Calculated properties

formula, space group, system, theory, remark, result, expt.
AgCl6Cs2Fe double perovskite, -, "neutral Cl vacancy defect, 40-atom cell", SCAN+rVV10, "not the ground state; doubtful: the run may have ended in a false, metastable or unconverged electronic or spin state", largest atomic spin magnetic moment 3.925 Bohr magnetons, -
Hf2Ru6C, Fm-3m, -, DFT-HSE06, -, theoretical band gap 0.00 eV, -
S6Y5, C2/m, "neutral H interstitial, 33-atom cell", SOGGA, -, average DOS within approximately ±0.4 eV of the Fermi level 0.322 states/eV per atom, -
Cs4TlCl5, I4, -, N12, doubtful: it includes the strain energy of another functional's geometry, enthalpy of formation -1.72 eV atom⁻¹, -
zircon-type O4SiZr, -, "substitutional Rh impurity at the Si site, 1 in 6", SevenNet-0 (machine-learned potential), -, substitutional energy 8.64 eV, -
GaGeN2Ti4, P-6m2, -, r²SCAN+rVV10+SOC, -, average DOS within approximately ±0.4 eV of the Fermi level 0.464 states/eV per atom, -
LaNiRhSi2, I-4m2, -, MACE-MPA-0 (machine-learned potential), -, cell volume per atom 17.2 Å^3/atom, -
BaIrO6Pt, P312, -, DFT-PBEsol, doubtful, cell volume per atom 15.0 Å^3/atom, -
Fe4P4TaV3, Pm, -, optB86b-vdW, doubtful: it includes the strain energy of another functional's geometry, mixing enthalpy with respect to Pnma VFeP and Pnma TaFeP 4.673 meV atom⁻¹, -
Al2Mg6Sr, P4/mmm, "neutral B interstitial, 72-atom cell, from the pure elements", r²SCAN+rVV10, -, formation enthalpy 1.02 eV, -
orthorhombic MgN2Si, -, "substitutional Mn impurity at the Si site, 1 in 8", DFT-r2SCAN, -, substitutional energy 3.69 eV, -
Zr2Rh3Ni3, Pmmm, -, DFT-PBEsol, -, average DOS within approximately ±0.4 eV of the Fermi level 0.907 states/eV per atom; spin polarisation near the Fermi level -9.57 %; largest atomic spin magnetic moment 0.235 Bohr magnetons, -
CdSe4Zn3, P-4m2, "substitutional S impurity at the Se site (next to 4 Zn), 1 in 16", evGW0@PBEsol, -, theoretical widest DOS gap near the Fermi level EF 1.870 eV; theoretical gap between the highest occupied and lowest unoccupied levels 1.870 eV, "CdSe4Zn3 (alloy, F-43m): band gap 2.46 eV (film, 15 K, photoluminescence)"
In2NNi6, P4/mmm, "neutral Ni vacancy defect (12-fold site), 36-atom cell, from the pure elements", MS-B86bl, doubtful: it includes the strain energy of another functional's geometry, formation enthalpy 0.70 eV, -
AuCu3, P63/mmc, -, PBEsol+D3(BJ), -, average DOS within approximately ±0.4 eV of the Fermi level 0.327 states/eV per atom, -
Cr2N5TiZr2, R3m, "neutral Zr vacancy defect (site 1 of 2), 40-atom cell", DFT-HSE06, not the ground state, largest atomic spin magnetic moment 2.485 Bohr magnetons, -
Bi6Ce2LaSn3, C2/m, -, DFT-r2SCAN, -, cell volume per atom 29.2 Å^3/atom, -
Cu2S4Tl2Zr, C2/m, "neutral S on the Cu site, 27-atom cell", DFT-HSE06, -, theoretical gap between the highest occupied and lowest unoccupied levels 0.000 eV, -
TiTaW, P3m1, "Mn substituting for Ta, 1 in 9", DFT-PBEsol, -, substitutional energy -0.01 eV, -
Cl2MnO2Sn2, C2/m, -, vdW-DF-cx, not the ground state, theoretical band gap 0.97 eV, -
BaGa3Pt(100) surface, I4mm, 6.7 Å film, DFT-PBEsol, -, theoretical band gap 0.00 eV, -
InSbSe, Pm, "sheet, 1 layer", GAM, doubtful, electron affinity (EA) 3.70 eV, -
Ba3Ga2Pd2(100) surface, Immm, 4.3 Å film, r²SCAN+SOC, -, electron work function 2.69 eV, -
Pd2Se6Te(0001) surface, P-31m, 9.7 Å film, DFT-PBEsol, -, theoretical band gap 0.00 eV, -
NaMg2AlSe4, I-42m, "(100) surface, 12.6 Å film", BLYP+D3, -, electron affinity (EA) 3.41 eV, -
ZrGe2O6, P-31m, -, DFT-r2SCAN, -, cell volume per atom 10.5 Å^3/atom, -
Bi2Se2Te, R3m, "sheet, 1 layer", r²SCAN+D3(BJ), -, enthalpy of formation -0.33 eV atom⁻¹, -
AsGa3P2, C222, "neutral Ga on the P site (site 3 of 3), 24-atom cell", DFT (LDA), -, theoretical widest DOS gap near the Fermi level EF 0.312 eV; theoretical gap between the highest occupied and lowest unoccupied levels 0.000 eV, -
Cd3S2Te(10-10) surface, P6_3mc, 7.4 Å film, HISS, -, theoretical band gap 2.02 eV, -
FeNi8Pt2, C2/m, -, MACE-MPA-0 (machine-learned potential), -, G_Hill 87.25 GPa; Hill-averaged Young's modulus 230.6 GPa; VRH Poisson's ratio 0.321; polycrystalline longitudinal sound velocity 5.361 km/s; transverse acoustic velocity vT in polycrystalline form 2.750 km/s; ΘD (elastic) 400.8 K, -
La3Zn8In3, C2/m, "Ga substituting for In (8-fold site), 1 in 6", DFT (LDA), -, average DOS within approximately ±0.4 eV of the Fermi level 0.519 states/eV per atom, -
IMo3Se3, R-3, "neutral I vacancy defect, 28-atom cell, from the pure elements", DFT-PBEsol, -, formation enthalpy 2.95 eV, -